Computed values

SG4 gives Sn3PtTe8 in P-3m1 a computed band gap of 0.00 eV.
r²SCAN predicts that Y6In5Ga in Cmmm has a computed band gap of 0.00 eV.
r2SCAN+rVV10 predicts that Zr3TiCo2Ni2Ge4 in Pm has a computed band gap of 0.00 eV.
GGA-PBEsol predicts that monoclinic PbGe3STe3 in Cm has a computed band gap of 0.35 eV.
HSE06+D3(BJ) gives a two-dimensional structure of monoclinic InGa5Te4S2 in Cm (3 layers) a computed band gap of 1.72 eV.
HISS+SOC predicts that tetragonal TaRh2Zn in I4/mmm has a computed band gap of 0.00 eV.
GW (G0W0 from r2SCAN) predicts that trigonal Cs2CaCdI6 in P-3m1 has a computed band gap of 4.41 eV.
HSE gives tetragonal U2Pt2Sn in P4/mbm a computed band gap of 0.00 eV. As measured, U2Pt2Sn (P42/mnm) has a band gap of 0 eV (a metal, no gap).
HSE predicts that tetragonal BaLaFeO4 in I4mm (remark: doubtful) has a computed band gap of 0.99 eV.
r²SCAN predicts that a (0 0 1)-oriented surface of beta-osmium tetraphosphide (11.7 Å film) has a computed band gap of 0.43 eV. Measurements on bulk OsP4 (h, triclinic, P-1) find a band gap of 0.6 eV (powder, 450 to 500 K, thermal gap, twice the resistivity activation energy, resistivity vs temperature).
SG4 gives a (110) film of Hf2Pt2GaBi (about 9 Å thick) a computed band gap of 0.00 eV.
HSE predicts that a (100) film of CaCuAl (about 14 Å thick (on the ordered crystal's own axes), with Ag for the outermost Cu) has a computed band gap of 0.00 eV.